Computed values

We ran hybrid DFT (HSE06) on the (11$\bar{2}$0) Ca$_4$N$_2$ClI surface [R$\bar{3}$m] (film 5.5 angstroms in thickness) and found that its calculated band-gap energy is 1.32 eV.

Experiment gives NaReO4 (I41/a) a formation enthalpy of -1057 kJ/mol (evaluated thermochemical data). When scheelite-type sodium rhenate(VII) is calculated with DFT (r2SCAN), the heat of formation is -1.92 eV/atom.

When a slab cut parallel to the (100) plane of SnNiSc (about 10 Å thick, with germanium in place of the outermost tin) is calculated with DFT (PBEsol), the calculated band-gap energy is 0.00 eV.

When Ir$_5$V$_2$Nb [Amm2] is calculated with DFT (r2SCAN), the incompressibility is 312 GPa.

When the (100) Pt$_7$ZrSi$_2$ surface [I4/mmm] (film 4.0 angstroms in thickness) is calculated with optB88-vdW, the density of states within about 0.2 eV of the Fermi energy is 0.658 states/eV per atom.

We ran DFT (r2SCAN) on a neutral Hf vacancy in HfGe [Fm-3m] (32-atom cell) and found that its average outward displacement of the defect's nearest neighbors is -0.059 Å and its maximum change in position of a host atom is 0.059 Å.

When O incorporated on the B sublattice (O$_\text{B}$) in Ir$_2$BaB$_2$ [I4/mmm] (on 1 of 10 sublattice sites) is calculated with vdW-DF (remark: doubtful: it includes the strain energy of another functional's geometry), the substitution energy is -3.68 eV.

When In incorporated on the Si sublattice (In$_\text{Si}$) (site 2 of 7) in ordered Ge$_{3.5}$Si$_{3.5}$C [P1] (on 1 of 14 sublattice sites) is calculated with DFT-LDA, the calculated E$_{gap}$ (HOMO-LUMO) is 0.000 eV.

We ran hybrid DFT (HSE06) on a neutral Pt-on-Te antisite in Ti6PtTe2 [P-62m] (27-atom cell, from the pure elements) (remark: doubtful: it includes the strain energy of another functional's geometry) and found that its ΔE$_f$ is 0.16 eV.

When Sn incorporated on the Ga sublattice (Sn$_\text{Ga}$) in TaGa$_2$SbO$_8$ [Cmmm] (on 1 of 8 sublattice sites) is calculated with DFT (r2SCAN), the a-axis length is 6.467 Å, the cell parameter along the b axis is 6.619 Å, the lattice parameter c is 6.170 Å, the average of the 6 shortest interatomic distances from the doping site is 2.050 Å and the per-atom volume change ΔV/V$_0$ is 1.711 %.

We ran DFT (r2SCAN) on Al$_5$AsP$_3$Sb [Cm] and found that its incompressibility is 79 GPa.

We ran r²SCAN+rVV10 on I substituting for Te (site 2 of 4) in NbMo3Se4Te4 [P3m1] (25% I) (remark: doubtful: the average over energy may be far from the value at the Fermi level itself, and can even change the other way) and found that its density of states within about 0.4 eV of the Fermi energy is 0.194 states/eV per atom.

We ran DFT (r2SCAN) on neutral antisite Y on the Rh sublattice (Y$_\text{Rh}$) (site 2 of 3) in Rh$_4$YLa$_2$Sb$_3$ [P$\bar{4}$m2] (30-atom supercell, elemental reference states) and found that its ΔE$_f$ is 0.38 eV.

When WSSe [Pnma] is calculated with rev-vdW-DF2 (remark: doubtful: it includes the strain energy of another functional's geometry), the heat of formation is -0.77 eV/atom.

We ran SCAN+rVV10 on Sr substituting for Cs in Cs2PdH2 [I4/mmm] (1 in 10) (remark: doubtful: it includes the strain energy of another functional's geometry) and found that its substitution energy is -0.25 eV.

We ran r²SCAN+SOC on Zr incorporated on the Hf sublattice (Zr$_\text{Hf}$) (site 2 of 3) in Ti$_4$Hf$_3$C$_2$N$_5$ [R3m] (11.1% Zr substitution) and found that its density of states within about 0.4 eV of the Fermi energy is 0.328 states/eV per atom.

We ran hybrid DFT (HSE06) on S incorporated on the N sublattice (S$_\text{N}$) in In$_4$NP$_3$ [Pmm2] (on 1 of 4 sublattice sites) and found that its substitution energy is -1.88 eV.

When the (10$\bar{1}$1) Cu$_3$Si$_2$ surface [R$\bar{3}$m] (film 6.9 angstroms in thickness) is calculated with PET-OMat-S (machine-learned potential), the γ$_{surf}$ is 1.10 J/m2.

Measurements on SnO2 (P42/mnm) find an ionisation energy of 8.6 eV. When a nanosheet of stannic oxide [P$\bar{3}$m1] (3L) is calculated with r²SCAN+D3(BJ), the E$_{vac}$ − E$_{VBM}$ is 8.63 eV.

When a neutral Ni-site vacancy (V$_\text{Ni}$) (site 2 of 3) in Ni$_5$Si [Cmmm] (supercell of 36 atoms) is calculated with DFT (r2SCAN) (remark: doubtful), the total spin moment m$_s$ of the cell is 10.33 μ_B.

When Co$_2$FeS$_4$ [I4$_1$/amd] is calculated with rMS-RPBEl, the density of states within about 0.4 eV of the Fermi energy is 0.735 states/eV per atom.

When the (101) Cr$_2$La$_3$N$_6$ surface [I4/mmm] (film 7.5 angstroms in thickness) is calculated with hybrid DFT (HSE06) (remark: doubtful), the net magnetization is 0.27 μ_B/atom.

We ran GAM on the (11-20) surface of AcGaF6 [R-3m] (10.7 Å film) (remark: doubtful: it includes the strain energy of another functional's geometry) and found that its γ$_{surf}$ is 0.28 J/m2.

When the (101) Al$_5$Co$_4$Ta surface [P4/mmm] (film 5.6 angstroms in thickness) is calculated with DFT-LDA, the density of states within about 0.2 eV of the Fermi energy is 0.831 states/eV per atom.

When MoUC$_2$ [Pnma] is calculated with hybrid DFT (HSE06), the density of states within about 0.4 eV of the Fermi energy is 0.496 states/eV per atom.

When Sc$_5$SiSeS$_3$ [Cm] is calculated with PET-MAD-S 1.6 (machine-learned potential), the shear modulus (VRH average) is 60.80 GPa, the aggregate Young's modulus Y (VRH) is 148.0 GPa, the ΔE$_{mix}$ vs. I4/m Sc$_5$SiSe$_4$ and I4/m Sc$_5$SiS$_4$ is 7.676 meV/atom, the Poisson's ratio ν$_H$ in the Hill approximation is 0.217, the longitudinal sound velocity v$_l$ (polycrystalline) is 6.688 km s⁻¹ and the transverse acoustic velocity v$_T$ in polycrystalline form is 4.019 km s⁻¹.

When the (110) surface of Sn5Te6 [C2/m] (12.4 Å film) is calculated with v2-sregTM, the density of states within about 0.2 eV of the Fermi energy is 0.477 states/eV per atom.

When a neutral Y vacancy in Y3Au2Ag3 [P31m] (24-atom cell, from the pure elements) is calculated with hybrid DFT (HSE06) (remark: doubtful: it includes the strain energy of another functional's geometry), the ΔE$_f$ is 2.88 eV.

When Sb substituting for S (site 1 of 7) in Mo2V2S7Se [P1] (1 in 14) is calculated with rev-vdW-DF2 (remark: doubtful: it includes the strain energy of another functional's geometry), the substitution energy is 2.05 eV.

We ran SevenNet-l3i5 (machine-learned potential) on Ta$_2$Ti$_3$Zr$_3$N$_2$ [Fmmm] and found that its heat of formation is -0.61 eV/atom.

When the (110) surface of MgAuIn [F-43m] (4.5 Å film) is calculated with r²SCAN+SOC, the γ$_{surf}$ is 0.87 J/m2.

When the (001) Cu$_4$CaP$_2$ surface [P4$_2$/mnm] (film 5.6 angstroms in thickness) is calculated with BLYP, the density of states within about 0.2 eV of the Fermi energy is 0.292 states/eV per atom.